Calculations on K2Sn2TeSe5 (P1) with GW (G₀W₀@PBE) yield a calculated smallest direct gap of 2.171 eV.
Calculations on ZnAl2SnO6 (P-3m1) (+2.4% biaxial strain in the (0001) plane) with MACE-MPA-0+D3(BJ) (machine-learned potential) yield a volume of 11 Å³/atom.
Calculations on CaTiGa (P4/nmm) (cell parameters taken from CaScGa) with WC yield a density of states within about 0.2 eV of the Fermi level of 0.700 states/eV per atom.
Calculations on Lu2InGe (Amm2) with HSE06 yield a density of states within about 0.2 eV of the Fermi level of 0.460 states/eV per atom and a mean Fermi velocity of 5.160 10⁵ m/s.
With HSE06, we obtain for Sc6CoO12 (R-3) a volume of 11 Å³/atom.
Calculations on BaPdAu2 (R-3m) with BEEF-vdW yield an energy of formation of -0.6 eV/atom.
Calculations on IrIn2 (C2/m) with PBEsol yield an elastic Debye temperature of 219.0 K.
With PBEsol, we obtain for cadmium fluoride (CdF2) (Pnma) a volume of 12 Å³/atom. As measured, CdF2 (Fm-3m) has a volume of 13.03 Å³/atom (diffraction).
With PBEsol+SOC, we obtain for BeHgMnSe3 (Imm2) (remark: not the ground state) a net moment of 0.8 μB/atom.
Calculations on AuPd2In (I4/mmm) with AM05 yield a density of states within about 0.2 eV of the Fermi level of 0.265 states/eV per atom.
With PET-OMat-S (machine-learned potential), we obtain for Hf2ZrMoC4 (Pmmm) (remark: without LO-TO splitting) a top optical phonon of 673 cm-1.
With PBEsol, we obtain for Hg5SeTe4 (I-4) a bulk modulus of 44 GPa.
Calculations on Pb3O4 (P21/c) (on the lattice of Sn3O4) with rVV10 (remark: without LO-TO splitting) yield a top optical phonon of 581 cm-1. Experimentally, unstrained Pb3O4 (minium, P42/mbc) has a highest zone-centre phonon of 548 cm⁻¹ (powder, 295 K, micro-Raman).
Calculations on Ru2RhAg (Pmmm) with PBEsol (remark: without LO-TO splitting) yield a top optical phonon of 217 cm-1.
Calculations on PbAg2Se2 (P-3m1) with vdW-DF-C09 yield a calculated smallest direct gap of 0.496 eV.
With r2SCAN, we obtain for Si5C (I-4m2) (at 10 GPa) a change in volume of -7.114 %.